| compound | space group | case | functional | remark | result | expt. |
|---|---|---|---|---|---|---|
| antiperovskite Ca3NBi | - | 1 GPa | AM05 | - | volume 23 Å³ per atom | Ca3NBi (Pm-3m) at ambient pressure: volume = 23.36 Å³/atom (diffraction) |
| NaIBr2 | P6_3/mmc, #194 | - | HSE06 | - | elastic constant C13 10.92 GPa; elastic constant C33 49.63 GPa; elastic constant C44 0.47 GPa; Poisson's ratio (Hill average) 0.403 | - |
| CuInSn | F-43m, #216 | - | PET-OMAD-S (machine-learned potential) | - | bulk modulus 65 GPa | - |
| CdHg2S2Se | Cmc21 | - | HSE06 | - | calculated band gap 0.8 eV | - |
| SiGeS2Se2 | Imma, #74 | - | rVV10 | - | formation energy -0.4 eV per atom | - |
| Pb2Sn2HgS5 | Cm | - | LAK | - | calculated band gap 1.1 eV | - |
| BaPdZn2 | R-3m, #166 | - | HSE06 | - | density of states within about 0.2 eV of the Fermi level 0.522 states/eV per atom; mean Fermi velocity 5.820 10⁵ m/s | - |
| Cu2BiAlOSe3 | P1, #1 | - | SevenNet-0 (machine-learned potential) | - | formation energy -0.6 eV per atom | - |
| WMo3SSe7 | P3m1, #156 | 1.5 GPa | r2SCAN+D3(BJ) | without LO-TO splitting | highest zone-center phonon frequency 442 cm⁻¹ | - |
| ScKTe2 | P-3m1 | - | HLE17 | - | calculated smallest direct gap 1.425 eV | - |
| ordered Si0.375Ge0.625 | P-43m, #215 | - | PBEsol | - | formation energy 0.0 eV per atom | - |
| InGaSeS | Pm, #6 | - | r2SCAN+SOC | - | hole mass (harmonic mean over directions) 0.684 m_e; energy of mixing from InGaS2 and InGaSe2 in the P21/m structure 6.34 meV/atom | - |